Compound & Symmetry & Case & Method & Remark & Result & observed \\
\hline
Mg4SiGeO8 & F-43m & +0.75% biaxial strain in the (001) plane & DFT-HSE06 & - & volume 9.8 Å3/atom & - \\
tetragonal SrRhIrGe2 & #119 & biaxial ε∥ = +1.5%, (110) plane & DFT-HSE06 & - & average DOS within approximately ±0.2 eV of the Fermi level 0.191 states/eV per atom & - \\
TiCo4Pt & F-43m & - & PBEsol+SOC & - & total magnetic moment per atom 0.91 Bohr magnetons per atom & - \\
C2H6N10S2 & P-1 & +1% biaxial strain in the (001) plane, other dimensions held & HSE06+D3 & - & calculated minimum vertical band gap 3.496 eV; strain-induced change in total energy 0.164 meV/atom; mean biaxial stress (tension positive) 0.540 GPa & - \\
rock-salt CaO & Fm-3m & - & rev-vdW-DF2 & - & G_VRH 79.07 GPa; isotropic Young's modulus in the Voigt–Reuss–Hill (VRH) scheme 191.4 GPa; elastic constant C11 218.5 GPa; elastic constant C12 56.04 GPa; elastic constant C44 77.67 GPa & shear modulus 76.1 GPa (lime, polycrystal, 298 K, 98% dense, ultrasonic interferometry), Young's modulus 181 GPa (polycrystal, 273 K), C11 221.89 GPa (rock salt, 298 K, sound velocities), C12 58.1 GPa (Brillouin scattering), C44 83 GPa \\
tetragonal Ta4Re & #87 & - & SCAN & - & average DOS within approximately ±0.2 eV of the Fermi level 0.792 states/eV per atom & - \\
trigonal Hg3Zn5S5Se3 & #156 & - & MACE-MPA-0 (machine-learned potential) & - & bulk modulus 54 GPa & - \\
ZnSiO3 & R3c & - & MACE-MPA-0 (machine-learned potential) & - & enthalpy of formation -2.15 eV per atom & ZnSiO3 (phase not stated): formation enthalpy -294.6 kcal/mol (298 K) \\
rhombohedral MgGeN2 (magnesium germanium nitride) & #166 & - & SevenNet-0 (machine-learned potential) & - & G_VRH 94.08 GPa; isotropic Young's modulus in the Voigt–Reuss–Hill (VRH) scheme 241.7 GPa; elastic constant C11 353.2 GPa; elastic constant C12 136.1 GPa; elastic constant C13 81.57 GPa; elastic constant C33 379.1 GPa & - \\
orthorhombic ordered MgSe0.125Te0.875 & #25 & - & SCAN & - & CBM effective mass 0.22 m_e & - \\
SrNiSn2Ge & I4mm & - & PBEsol+DMFT & - & maximum dynamically screened moment of a d shell in the paramagnetic state 0.042 μB; instantaneous d-shell moment (maximum over sites) 0.943 μB; quasiparticle mass enhancement 1.069 & - \\
tetragonal CsMg4SbBi2 & #123 & - & DFT-HSE06 & - & bulk modulus 21 GPa & - \\
Ti3Co2PdSi3 & Cm & - & DFT-r2SCAN & - & enthalpy of formation -0.36 eV per atom & - \\
cubic TiMnPtIn & #216 & keeping the TiMnPtAl lattice & TASK & doubtful & total magnetic moment per atom 0.68 Bohr magnetons per atom & - \\
monoclinic CuNCO & #11 & - & HSE06+D3 & - & calculated minimum vertical band gap 4.582 eV & - \\
tetragonal ordered W0.75Mo0.25O3 & #107 & biaxial ε∥ = -2%, (110) plane & evGW0@PBEsol & - & calculated E_gap 1.34 eV & - \\
hexagonal gadolinium sesquioxide & - & biaxial ε∥ = +0.5%, (10-10) plane & DFT-PBEsol & - & volume 13.9 Å3/atom & unstrained Gd2O3 (Ia-3): volume 15.80 Å³/atom (293 K, diffraction) \\
Ba2MgSO6 & Fm-3m & - & mBJ & - & calculated minimum vertical band gap 3.216 eV & - \\
La4PSbAs2 & Cmmm & -0.75% biaxial strain in the (001) plane & DFT-r2SCAN & - & calculated E_gap 0.00 eV & - \\
cubic BaSrAgSb & #216 & - & DFT-HSE06 & - & absorption edge at α = 10 μm⁻¹ 0.858 eV; R(589 nm) 26.64 %; index of refraction n for 589 nm light 2.345; extinction coefficient at 589 nm 1.264; index of refraction n for 193 nm light 1.095; extinction coefficient at 193 nm 1.664 & - \\
CoPd2NiSi4 & Pm & -2% biaxial strain in the (001) plane & DFT-r2SCAN & - & average DOS within approximately ±0.4 eV of the Fermi level 0.264 states/eV per atom; strain-induced change in total energy 11.72 meV/atom; mean biaxial stress (tension positive) -7.177 GPa & - \\
orthorhombic FeCoPtNi & #47 & ε_[010] = +1.5%, uniaxial & EAM (force field) & - & volume 11.8 Å3/atom & - \\
tetragonal Mg2SnSiN4 & #82 & ε_[001] = +1%, uniaxial & DFT-PBEsol & - & εs 9.4 & - \\
AuPd2In2 & I4mm & - & PET-OMat-S (machine-learned potential) & - & bulk modulus 87 GPa & - \\